Simulation summary

Calculations on orthorhombic TiZrSrBaO6 (space group #25) with SevenNet-l3i5 (machine-learned potential) (remark: without LO-TO splitting) yield a highest-frequency Γ mode without LO–TO splitting of 750 cm-1.
With r2SCAN+rVV10, we obtain for trigonal SnZrTe4 (space group #164) (-0.5% biaxial strain in the (0001) plane) a DOS near E_F (about ±0.2 eV) of 0.257 states/eV per atom.
Calculations on CsHgBr3 (space group P63/mmc) with PBEsol yield a volume of 35 Å3/atom. Experimentally, CsHgBr3 (P32) has a volume of 37.04 Å³/atom (296 K, diffraction).
Calculations on antifluorite Li2S (+1.2% biaxial strain in the (110) plane) with PBE yield a softest optical mode frequency at q = 0 (negative if unstable) of 300.3 cm-1 and an orientationally averaged electronic relative permittivity ε_r,∞ of 3.874.